- Rb2NiAs2 (space group Cmcm): r2SCAN meta-GGA ΔH$_f$ -0.52 eV per atom
- beta-AuSe (space group C2/m), no spin: r2SCAN+rVV10 ΔH$_f$ -0.09 eV per atom [measured: AuSe (C2/m): formation enthalpy = -8.36 kJ/mol (with 3–5% of the gold replaced by silver, at 298 K, by solid-state galvanic cells)]
- Mn$_4$WO$_5$ (space group I4/m): r2SCAN+U ΔH$_f$ -1.59 eV per atom
- Fe9F31 (space group P1): HSE06 hybrid DFT ΔH$_f$ -2.37 eV per atom
- SrBi2NiSe5 (space group Pnma): r2SCAN meta-GGA ΔH$_f$ -0.79 eV per atom
- VO (space group P63/mmc): r2SCAN+U ΔH$_f$ -2.09 eV per atom [measured: VO (NaCl type, Fm-3m): formation enthalpy = -431 kJ/mol]
- Zn2Al2O5 (space group I212121): r2SCAN meta-GGA ΔH$_f$ -2.54 eV per atom
- La2SnO4 (space group P212121): r2SCAN+rVV10 ΔH$_f$ -3.02 eV per atom